{"formula": "monoclinic NiCuIn2", "sg": "C2/m, monoclinic", "xc": "GGA-PBEsol", "formation energy [eV/atom]": -0.1}
{"formula": "monoclinic YAl2BN4", "sg": "Cm, monoclinic", "case": "under an applied pressure of 6 GPa", "xc": "r2SCAN+rVV10", "hole mass (harmonic mean over directions) [m_e]": 0.779}
{"formula": "tetragonal Sr2ZrTiO6", "sg": "P4/mmm, tetragonal", "case": "P4/mmm configuration, 67% heteroatomic pairs", "xc": "GGA-PBEsol", "calculated band gap [eV]": 2.4}
{"formula": "InTe", "sg": "P-6m2", "case": "+0.75% biaxial strain in the (0001) plane", "xc": "PBE+D3(BJ)", "energy relative to the unstrained cell [meV/atom]": 0.494, "mean in-plane stress, positive in tension [GPa]": 0.443}
{"formula": "tetragonal MnPt3", "sg": "P4/mmm, tetragonal", "observed": "MnPt3 (Pm-3m): volume = 14.83 Å³/atom (diffraction)", "xc": "MACE-MPA-0 (machine-learned potential)", "remark": "not the ground state", "volume [Å³/atom]": 15}
{"formula": "monoclinic SiGe5Sb8", "sg": "Pm, monoclinic", "xc": "PET-OMat-S (machine-learned potential)", "formation energy [eV/atom]": 0.3}
{"formula": "wurtzite BeO", "sg": "P63mc", "case": "-1% biaxial strain in the (0001) plane", "observed": "unstrained BeO (P63mc): electronic permittivity = 2.9 (from n squared)", "xc": "GGA-PBEsol", "lowest optical phonon at the zone centre (negative if imaginary) [cm⁻¹]": 320.9, "mean electronic relative permittivity": 3.122}
{"formula": "willemite-II silicon nitride", "observed": "Si3N4 (beta, P63/m): highest zone-centre phonon = 1045 cm⁻¹ (ceramic, 300 K, micro-Raman)", "xc": "PET-OMAD-S (machine-learned potential)", "remark": "without LO-TO splitting", "highest zone-center phonon [cm-1]": 911}
{"formula": "beta-germanium nitride", "sg": "P6_3/m, hexagonal", "case": "P63/m before relaxation", "xc": "GGA-PBEsol", "volume [Å³/atom]": 12}
{"formula": "hexagonal FeCo2", "sg": "P-6m2, hexagonal", "xc": "r2SCAN meta-GGA", "magnetic moment [μB/atom]": 2.0}
{"formula": "rhombohedral potassium niobate", "sg": "R3m, rhombohedral", "case": "+1.6% equibiaxial strain in (0001)", "xc": "GGA-PBE", "electron effective mass [m_e]": 1.36}
{"formula": "hexagonal ScAgO3", "sg": "P6_3cm, hexagonal", "case": "under an applied pressure of 4 GPa", "xc": "GGA-PBE", "change in volume [%]": -2.548}